Computed values

Mg2WMoN4 [P-6m2]
functional: r2SCAN meta-GGA
ΔH_f: -1.07 eV per atom

Be7HgPo4Te4 [C2]
functional: r2SCAN meta-GGA
ΔH_f: -0.25 eV per atom

Rb12Zn17GeS24 [P1], no spin
functional: r2SCAN meta-GGA
ΔH_f: -1.11 eV per atom

Al2WO6 [P-31m]
functional: r2SCAN meta-GGA
ΔH_f: -2.83 eV per atom

EuRu2P2 [I4/mmm]
functional: r2SCAN meta-GGA
ΔH_f: -1.07 eV per atom

Ag3HgRu4O12 [R3]
functional: r2SCAN meta-GGA
ΔH_f: -0.79 eV per atom

SrLaWReN6 [R3]
functional: r2SCAN meta-GGA
ΔH_f: -0.87 eV per atom

Na2GeSeS2 [Cmc21]
functional: r2SCAN meta-GGA
ΔH_f: -0.93 eV per atom

ZrTaS4 [Pmc21]
functional: rev-vdW-DF2
ΔH_f: -1.34 eV per atom

RhSnCl5 [P212121]
functional: r2SCAN meta-GGA
ΔH_f: -0.99 eV per atom

KS4 [C2]
functional: r²SCAN+rVV10
ΔH_f: -0.48 eV per atom

LiScZr2N4 [R-3m]
functional: r2SCAN meta-GGA
ΔH_f: -1.79 eV per atom

cesium magnesium iodide [P63/mmc]
functional: r²SCAN+rVV10
ΔH_f: -1.48 eV per atom

KSc28As24Te8 [P-3m1]
functional: r²SCAN+rVV10
ΔH_f: -1.51 eV per atom

Ti4Fe5Sb4 [P-43m]
functional: r2SCAN meta-GGA
ΔH_f: -0.28 eV per atom

Co3Ge [Cmcm]
functional: r2SCAN meta-GGA
ΔH_f: 0.01 eV per atom

BeGa2O4 [Fd-3m]
functional: r2SCAN meta-GGA
ΔH_f: -2.24 eV per atom

orthorhombic sodium tantalum oxide [Pnma]
functional: r2SCAN meta-GGA
ΔH_f: -2.90 eV per atom
observed: formation enthalpy = -2.856 eV/atom (orthorhombic perovskite, powder, 298 K, oxide melt solution calorimetry with thermochemical cycle)

CdGa32Al3N36 [P3m1]
functional: r2SCAN meta-GGA
ΔH_f: -0.68 eV per atom

YAlGeO5 [Pbam]
functional: r2SCAN meta-GGA
ΔH_f: -3.02 eV per atom

ordered Mg0.6Zn0.4O [I4/mmm]
functional: r2SCAN meta-GGA
ΔH_f: -2.40 eV per atom

NaIrSi [P4/nmm]
functional: r2SCAN meta-GGA
ΔH_f: -0.56 eV per atom

C2F4 [P21/c]
functional: r²SCAN+rVV10
ΔH_f: -1.27 eV per atom

SrCa6Zn8Os(CO3)16 [R-3]
functional: r2SCAN meta-GGA
ΔH_f: -1.88 eV per atom